First-principles data

We ran r²SCAN on the (101) surface of RaZnPF (P4/nmm) (7.6 Å film) and found that its IP is 4.14 eV.
When a neutral Cu-on-Ni antisite (Cu$_\text{Ni}$) in Cu7 Ni2 (P$\bar{6}$2m) (27-atom simulation cell) is calculated with HSE06, the N(E) within ~0.4 eV of E$_{F}$ is 0.302 states/eV per atom.
We ran HISS on a (11$\bar{2}$0)-oriented surface of Al1 Ga2 Ni4 Y1 (R$\bar{3}$m) (8.0 Å thick) and found that its work function Φ is 4.40 eV.
When a (100)-cut slab of K1 Na2 Se4 V1 (slab thickness of about 11 Å, indexed in the ordered cell, Se atoms nearest the surface replaced with Te) is calculated with LDA, the electron affinity χ is 4.87 eV.
When the (100) surface of TaNO (I41md) (7.8 Å film) is calculated with HSE06, the mean nearest-neighbour distance is 1.918 Å, the film thickness (nucleus to nucleus) is 6.163 Å and the minimum nearest-neighbour distance is 1.851 Å.
When a neutral Ni interstitial (Ni$_\text{i}$) in Ge2 Nb1 Ni1 (P4/nmm) (32 atoms per supercell, pure elements as reference) is calculated with MACE-MPA-0 (machine-learned potential), the formation enthalpy is 0.73 eV.
We ran LDA on Sb-site Si (Si$_\text{Sb}$) (site 1 of 2) in hexagonal GeSb$_{4}$Te$_{7}$ (substitution level 1/16) (remark: doubtful: it includes the strain energy of another functional's geometry) and found that its substitution energy is 0.32 eV.
When the (010) surface of Ru3Ga2Al (Cmmm) (12.7 Å film) is calculated with r²SCAN, the surface formation energy is 1.92 J/m2.
When F13 S1 Sr4 Zn3 (P1) (distant dopant pair) is calculated with MACE-MPA-0 (machine-learned potential), the E(pair) − E(isolated defects) is -0.058 eV.
We ran HSE06 on Cu2 Eu1 Ga2 (P4/nmm) and found that its magnetization M is 1.47 μB per atom.
We ran SevenNet-l3i5 (machine-learned potential) on Ge2 Y3 (P4/mbm) (remark: without LO-TO splitting) and found that its ω$_{max}$(Γ) is 192 cm-1.
We ran PBEsol+DMFT on a neutral Ni vacancy (next to 8 Ni and 2 Si) in YNi11Si (C2/m) (26-atom cell) and found that its largest screened d-shell local moment in the paramagnetic phase is 0.237 μB and its maximum instantaneous local moment of a d shell is 1.030 μB.
When a (001)-oriented surface of B1 Ca2 F1 N2 (Pnma) (5.0 Å thick) is calculated with PBEsol, the IP is 3.56 eV.
When Co-site Zn (Zn$_\text{Co}$) in As3 Co3 Ni1 S5 (R3) (substitution level 1/6) is calculated with GAM (remark: doubtful: it includes the strain energy of another functional's geometry), the substitution energy is -0.21 eV.
We ran rev-vdW-DF2 on a (110)-oriented surface of Mg5 Zn1 (P4/mmm) (11.2 Å thick) and found that its N(E) within ~0.2 eV of E$_{F}$ is 0.498 states/eV per atom.
When Cu4 Nb1 Ti4 W3 (I4mm) is calculated with LDA (remark: doubtful: it includes the strain energy of another functional's geometry), the ΔE$_{mix}$ vs. P4/nmm TiWCu and P4/nmm TiNbCu is -1.032 meV per atom.
We ran HSE06 on Al3 In3 Rb4 (Imm2) and found that its formation energy is -0.04 eV per atom.
Experimentally, BaMo3Te3 (P63/m) has a = 9.41, c = 4.57 Å. We ran r²SCAN on BaMo3Te3 (P63/m) and found that its a-axis lattice constant is 9.658 Å, its unit-cell parameter c is 4.599 Å, its density ρ is 7.224 g/cc, its mean nearest-neighbour distance is 2.865 Å and its minimum nearest-neighbour distance is 2.636 Å.
We ran DSH on NaH2S2O4 (C2) and found that its calculated largest E$_{g}$ near the Fermi energy is 7.154 eV and its calculated E$_{LUMO}$ − E$_{HOMO}$ is 7.154 eV.
We ran r²SCAN+rVV10 on the neutral H interstitial (H$_\text{i}$) in Ba2 Ni1 Pt1 (R3m) (28-atom simulation cell) and found that its N(E) within ~0.4 eV of E$_{F}$ is 0.695 states/eV per atom, its degree of spin polarisation around E$_{F}$ is -6.48 %, its total spin magnetic moment of the cell is 2.841 μB and its highest spin moment of any atom is 0.451 μB.
We ran LDA on Cl-site Se (Se$_\text{Cl}$) in a sheet of As1 Ca1 Cl1 Zn1 (substitution level 1/8) (remark: doubtful) and found that its work function Φ is 5.51 eV.
In the lab, undoped CuBS2 (I-42d) shows a band gap of 3.61 eV (powder, UV-Vis diffuse reflectance). When Cu-site Ni (Ni$_\text{Cu}$) in chalcopyrite CuBS$_{2}$ (substitution level 1/8) is calculated with HSE06, the calculated largest E$_{g}$ near the Fermi energy is 2.447 eV, the calculated E$_{LUMO}$ − E$_{HOMO}$ is 2.447 eV, the total spin magnetic moment of the cell is 1 μB and the highest spin moment of any atom is 0.865 μB.
When the (100) surface of HoAu2 (I4/mmm) (3.7 Å film) is calculated with r²SCAN, the calculated energy band gap is 0.00 eV.
We ran HSE06 on a (11$\bar{2}$0)-cut slab of As1 I6 Li2 Tl1 (slab thickness of about 11 Å, indexed in the ordered cell, I atoms nearest the surface replaced with Cl) (remark: doubtful: a label or description may not fit the structure that was computed) and found that its electron affinity χ is 4.10 eV.